First-principles data

## Fe2Mo3N6 [P-31m], transition: Curie
DFT-r2SCAN results
ΔE (magnetically ordered → spin-disordered): 30 meV per spin
fraction of the local moment magnitude retained in the spin-disordered state: 98 %
change in pressure from ordered to disordered local moments: -0.4 GPa

## rhodium zinc silicide (Rh$_2$ZnSi) [Fm-3m]
DFT-r2SCAN results
magnetization M: 0.00 μ_B/atom

## iron zirconium oxide (FeZr$_2$O$_5$) [Cmcm]
DFT-PBE results
largest atomic magnetic moment: 3.27 μB
saturation magnetization: 0.00 T
E(lowest non-FM order) − E(FM): -26 meV per magnetic atom

## BaSiB$_2$O$_6$ [P2$_1$/c]
DFT-r2SCAN results
volume: 11.7 A^3/atom

## thorium niobium nitride (ThNbN$_2$) [R-3m]
DFT-r2SCAN results
E$_{form}$: -1.38 eV per atom

## lanthanum copper titanium oxide (La$_2$CuTiO$_6$) [P4/mmm]
r²SCAN+U results
magnetization M: 0.00 μ_B/atom

## nickel manganese nitride (NiMnN) [P4/mmm]
r²SCAN+rVV10 results
volume: 10.1 A^3/atom

## triiron nitride (Fe$_3$N) [C222$_1$]
DFT-r2SCAN results
ρ$_{calc}$: 7.20 g/cm3
decomposition energy (negative if stable): 72 meV/atom
cohesive energy per atom: 4.71 eV per atom
Fermi-level density of states: 0.44 per eV per atom
expt.: Fe3N (P6322): density 7.36 g/cm³

## NaAg$_2$SbS$_3$ [Cc]
DFT-HSE06 results
calculated minimum direct energy gap: 2.22 eV

## spinel sodium tungstate
DFT-r2SCAN results
ρ$_{calc}$: 5.20 g/cm3
decomposition energy (negative if stable): -78 meV/atom
cohesive energy per atom: 5.41 eV per atom

## potassium sodium gold telluride (KNa$_2$Au$_3$Te$_3$) [R-3c]
DFT-r2SCAN results
magnetization M: 0.00 μ_B/atom

## K12Fe24O41 [P2/m]
r²SCAN+U results
remark: the magnetic order is undecided
largest atomic magnetic moment: 4.02 μB
saturation magnetization: 0.22 T
E(lowest non-FM order) − E(FM): -166 meV per magnetic atom

## praseodymium aluminum silicide (Pr$_4$Al$_3$Si$_5$) [Pmm2]
DFT-r2SCAN results
volume: 21.9 A^3/atom

## cesium silver manganese chloride (Cs$_2$AgMnCl$_6$) [Fm-3m]
r²SCAN+U+rVV10 results
E$_{form}$: -1.67 eV per atom

## intermetallic GdNi$_5$ [F-43m]
DFT-r2SCAN results
volume: 13.2 A^3/atom
expt.: GdNi5 (P6/mmm): volume 13.76 Å³/atom (diffraction)

## intermetallic Zr$_2$Ti [P-62m]
DFT-r2SCAN results
E$_{form}$: 0.07 eV per atom

## intermetallic VRuIrZn [P4/nmm]
DFT-r2SCAN results
shear elastic modulus: 123 GPa
Young's modulus: 318 GPa

## cadmium rhodium selenide (CdRh$_2$Se$_4$) [Fd-3m]
DD-r²SCANH with spin-orbit coupling results
offset of the lowest direct gap above the band gap computed with DD-r²SCANH: 0.13 eV

## Fe$_5$O$_7$F [Cm]
r²SCAN+U results
E$_{form}$: -1.71 eV per atom

## beta-dimolybdenum nitride
DFT-PBE results
volume: 12.1 A^3/atom
expt.: volume 11.76 Å³/atom (diffraction)

## MgGaSiN$_3$ [Cc]
DFT-HSE06 results
calculated minimum direct energy gap: 5.07 eV
ρ$_{calc}$: 4.19 g/cm3
decomposition energy (negative if stable): 12 meV/atom

## Tb2Ti2O5S2 [I4/mmm]
DFT-PBE results
compression modulus: 133 GPa

## europium beryllium aluminum oxide (EuBe$_3$Al$_2$O$_7$) [Cm]
DFT-r2SCAN results
largest atomic magnetic moment: 6.78 μB

## CoFe(AsO4)2 [P-4]
r²SCAN+U results
largest atomic magnetic moment: 3.83 μB
saturation magnetization: 0.06 T
E(lowest non-FM order) − E(FM): -9.9 meV per magnetic atom